Computed values

Task: estimate the DFT (PBEsol) result for monoclinic Pd₃Pt₅Si₈ (Pm) (at 1.5 GPa).
Answer: calculated band-gap energy 0.0 eV

Q: What does DFT (PBE) give for orthorhombic ZnPtSr (Ima2) (-0.8% (001) biaxial strain)?
A: The maximum first-shell bond length around zinc is 2.755 angstrom and the out-of-plane strain ε_⊥ for the (001) orientation is 0.713 %.

Q: What does DFT (PBE) give for trigonal ordered NbS₁.₅Se₀.₅ (P3̄m1) (remark: doubtful)?
A: The DOS within ~0.4 eV of E_F is 0.689 states/eV per atom.

In the lab, Bi2S3 (Pnma) shows a volume of 25.36 Å³/atom (diffraction).
Q: What does PBE+D3(BJ) give for rhombohedral bismuth(III) sulfide (R3̄m)?
A: The volume per atom is 25 Å^3/atom.

Q: What does DFT (PBEsol) give for monoclinic Co₂CaSi₄O₁₂ (C2)?
A: The total magnetic moment per atom is 0.4 μB per atom.

Q: What does DFT (PBEsol) give for hexagonal Ti₂NI (P6̄m2)?
A: The calculated band-gap energy is 0.0 eV.

Q: What does DFT (PBEsol) give for rhombohedral Ti₂NiMnO₆ (R3) (remark: not the ground state)?
A: The D_calc is 4.984 g/cm³, the average nearest-neighbour interatomic distance is 1.904 angstrom, the a is 5.052 angstrom, the cell parameter along the c axis is 13.81 angstrom and the ⟨d⟩ from the Ni site to its 6 NNs is 2.051 angstrom.

Q: What does rVV10 give for trigonal PtSnSe₄ (P3̄m1) (-1.5% biaxial strain in (0001), no Poisson relaxation)?
A: The DOS within ~0.2 eV of E_F is 0.173 states/eV per atom, the strain-induced change in total energy is 5.738 meV per atom and the mean in-plane stress (negative in compression) is -2.629 GPa.

Task: estimate the DFT (PBEsol) result for LaAlO3 (Imma) (remark: without LO-TO splitting).
Answer: maximum zone-center phonon frequency (no LO-TO splitting) 755 cm-1

Q: What does DFT (PBE) give for monoclinic SnZn₃Ag₃Ge (Pm) (remark: doubtful: it includes the strain energy of another functional's geometry)?
A: The E_f is 0.1 eV per atom.

Q: What does r2SCAN+rVV10 give for orthorhombic ordered Sn₀.₃Ge₀.₃Si₀.₄ (Imm2) (ε_[010] = +1.5%, uniaxial)?
A: The DOS within ~0.2 eV of E_F is 0.081 states/eV per atom.

Q: What does DFT (PBE) give for orthorhombic Sn₂Ag₃Co₃ (Pmm2)?
A: The maximum first-shell bond length around tin is 3.096 angstrom.

Task: estimate the PET-OMAD-S (machine-learned potential) result for hexagonal BiPb₂ (P6₃/mmc).
Answer: elastic constant C44 0.87 GPa and Voigt-Reuss-Hill Poisson ratio ν_VRH 0.457

Task: estimate the PET-OMAD-S (machine-learned potential) result for triclinic AlGa₃InN₅ (P1) (P1 chemical order, 80% hetero-pairs).
Answer: Hill-averaged shear modulus G_H 85.72 GPa, VRH Young's modulus 220.4 GPa, max. Γ phonon freq. (computed cell) 703.2 cm-1 and energy relative to the Cm ordering -2.357 meV per atom

Task: estimate the DFT (PBE) result for cubic Al₂CoTi₃C (Fd3̄m).
Answer: a 11.43 angstrom

Task: estimate the PET-OMAD-S (machine-learned potential) result for tetragonal zirconium dioxide (ε_[100] = -1.6%, uniaxial).
Answer: strain-induced change in total energy 2.225 meV per atom and σ_uniaxial (tensile > 0) -3.998 GPa

Task: estimate the DFT (PBE) result for quadruple perovskite Ru₄Cu₃SrO₁₂.
Answer: total magnetic moment per atom 0.2 μB per atom

Task: estimate the DFT (PBE) result for tetragonal ordered Sn₀.₂Si₀.₈C (I4̄m2).
Answer: m_e* 0.30 m_e

Task: estimate the SCAN result for a 2D slab of ordered Zn₀.₅Hg₀.₅Br₂ (biaxial in-plane strain ε = +1.2%).
Answer: m_e* 0.46 m_e

Task: estimate the PBE+D3 result for CdSrF2I2 (R-3m).
Answer: volume per atom 27 Å^3/atom

Task: estimate the PET-MAD-S 1.6 (machine-learned potential) result for trigonal lanthanum yttrium oxide (P3m1) (+2% (0001) biaxial strain).
Answer: volume per atom 15 Å^3/atom

Q: What does TASK give for trigonal Zn₂Cd₂S₃Se (P3m1)?
A: The calculated lowest direct band-gap energy E_dir is 2.732 eV.

Q: What does RPBE give for cubic NiRhMnGe (F4̄3m)?
A: The volume per atom is 14 Å^3/atom.

Q: What does DFT-LDA give for tetragonal CuGeO₂ (P4/nmm)?
A: The lowest zone-center optical phonon frequency (negative if imaginary) is -106.0 cm-1.